DFT results

TiNiSi$_{2}$ (P4/mmm) was studied in revPBE, where its near-Fermi-level density of states (DOS, window half-width ≈ 0.2 eV) equals 0.506 states/eV per atom and its mean Fermi velocity ⟨v$_{F}$⟩ equals 4.102 10⁵ m/s.
BaFe$_{2}$C$_{2}$O$_{7}$ (Cmcm) was studied in DFT-r2SCAN, where its theoretical band gap on the k-point mesh, which may exceed the true gap (0 if below 0.1 eV) equals 1.13 eV.
TaN (P63/mmc) (on the lattice of MoN) was studied in DFT-PBEsol (remark: without LO-TO splitting), where its highest-frequency Γ mode without LO–TO splitting equals 702 cm⁻¹.
hexagonal BN (-4.5% (0001) biaxial strain, out-of-plane dimension fixed) was studied in HSE06@PBE, where its theoretical direct band gap equals 5.293 eV. Experimentally, BN (hexagonal (h-BN), P63/mmc) has a smallest direct gap of 6.45 eV (film, doped, 300 K, photocurrent excitation spectroscopy).
Pb$_{2}$InTaO$_{6}$ (P4/mmm) was studied in r2SCAN+rVV10 (remark: without LO-TO splitting), where its highest-frequency Γ mode without LO–TO splitting equals 783 cm⁻¹.
Y2ScTaO7 (Cmmm) was studied in MACE-MPA-0 (machine-learned potential) (remark: without LO-TO splitting), where its highest-frequency Γ mode without LO–TO splitting equals 790 cm⁻¹.
Within DFT (LDA), CdZn2S3 (P3m1) is found to have a mean atomic volume of 20.5 Å3/atom.
Within MACE-MPA-0 (machine-learned potential), ordered Sn$_{0.2}$Ge$_{0.8}$ (R3m) is found to have a compression modulus of 63 GPa.
Mg4Ga2O7 (P63/mmc) was studied in SevenNet-l3i5 (machine-learned potential), where its compression modulus equals 136 GPa.
Within DFT-PBE, ordered CdSe$_{0.5}$S$_{0.5}$ (Pmn2$_{1}$) ((001) in-plane biaxial strain of +0.5%) is found to have a mean atomic volume of 28.0 Å3/atom.
CoCu (P6$_{3}$/mmc) was studied in DFT (LDA), where its net magnetization equals 0.76 μB/atom.
Mg$_{3}$P$_{2}$ (P$\bar{3}$m1) was studied in r2SCAN+D3(BJ), where its m$_{e}$* equals 0.34 m_e.
cubic LaAlO$_{3}$ was studied in LAK (remark: without LO-TO splitting), where its highest-frequency Γ mode without LO–TO splitting equals 655 cm⁻¹.
Within PET-MAD-S 1.6 (machine-learned potential), In$_{2}$GaN$_{3}$ (Imm2) is found to have an enthalpy of formation of -0.27 eV atom⁻¹.
Zr$_{7}$As$_{4}$O$_{8}$ (P$\bar{1}$) was studied in DFT-PBEsol, where its enthalpy of formation equals -2.34 eV atom⁻¹.
Within DFT-r2SCAN, Fe$_{7}$Co$_{4}$Pd$_{3}$ (P4/mmm) (at the lattice parameters of Fe$_{7}$Co$_{4}$Ni$_{3}$) is found to have a theoretical VBM–CBM gap of 0.00 eV.
Within DFT-PBE, NbSSe (P$\bar{3}$m1) (at the lattice parameters of MoSSe) is found to have a theoretical VBM–CBM gap of 0.00 eV.
WSe$_{3}$ (P4/ncc) was studied in DFT-r2SCAN, where its mean atomic volume equals 30.1 Å3/atom.
Within SevenNet-l3i5+D3(BJ) (machine-learned potential), CdI2-type HfSe$_{2}$ is found to have a compression modulus of 39 GPa.
ReO3-type WO$_{3}$ was studied in DFT-r2SCAN, where its isotropic shear modulus μ (Hill approximation) equals 136.6 GPa, its E$_{VRH}$ equals 348.3 GPa, its energy difference ΔE with respect to the P6/mmm phase equals -0.57 meV per atom, its Poisson's ratio (Voigt–Reuss–Hill average) equals 0.275, its longitudinal wave speed c$_{L}$ in a polycrystal equals 7.916 km s⁻¹ and its shear sound speed (polycrystalline) equals 4.409 km s⁻¹.
Sr$_{2}$TiSnO$_{6}$ (Fm$\bar{3}$m) (P = 1.5 GPa) was studied in vdW-DF-C09, where its mean atomic volume equals 12.6 Å3/atom.
Within DFT-PBEsol, Nb$_{2}$TiWO$_{8}$ (Cm) (uniaxial strain ∥ [001]: -1.5%) is found to have a near-Fermi-level density of states (DOS, window half-width ≈ 0.4 eV) of 0.302 states/eV per atom, an energy difference ΔE with respect to the unstrained lattice of 2.361 meV per atom and a tension-positive uniaxial stress of -3.363 GPa.
Within DFT-PBEsol, SnGe2SiO8 (C2/m) is found to have a d$_{min}$(O–first shell) of 1.776 Å and a maximum first-shell bond length around oxygen of 2.037 Å.
Within DFT-PBE, a 2D form of SnS$_{2}$ is found to have an ionization potential of 7.13 eV.
Within DFT (LDA), SrPb$_{3}$ (Pm$\bar{3}$m) (remark: doubtful) is found to have a mean Fermi velocity ⟨v$_{F}$⟩ of 5.678 10⁵ m/s.
Within MACE-MPA-0 (machine-learned potential), Fe$_{2}$PtPd (Pmmm) is found to have a mean atomic volume of 14.1 Å3/atom.
ordered Mo$_{0.5}$W$_{0.5}$N (P$\bar{6}$m2) was studied in DFT-PBE, where its near-Fermi-level density of states (DOS, window half-width ≈ 0.2 eV) equals 0.529 states/eV per atom.
HgBi$_{2}$ (P6/mmm) was studied in revTPSS, where its mean atomic volume equals 29.0 Å3/atom.
Within SevenNet-l3i5 (machine-learned potential), TiSiO4 (Pmma) (remark: without LO-TO splitting) is found to have a highest-frequency Γ mode without LO–TO splitting of 1110 cm⁻¹.
Within DFT-PBE, La2AgZnSb4 (P-4m2) (-2% biaxial strain in the (001) plane) is found to have a near-Fermi-level density of states (DOS, window half-width ≈ 0.2 eV) of 0.222 states/eV per atom, an energy difference ΔE with respect to the unstrained lattice of 7.445 meV per atom and an average of the two in-plane principal stresses (tension taken as positive) of -2.216 GPa.
Within DFT-r2SCAN, zinc-blende AlP (F$\bar{4}$3m) is found to have a lattice constant a of 5.472 Å, a ρ of 2.349 g cm⁻³ and an average nearest-neighbour interatomic distance of 2.370 Å. As measured, it has a = 5.464 Å and a density of 2.4 g/cm³ (cubic, 300 K).
InAu$_{7}$O$_{4}$ (C2/m) was studied in DFT-PBE (remark: doubtful), where its orientationally averaged effective hole mass (harmonic average) equals 1.032 m_e.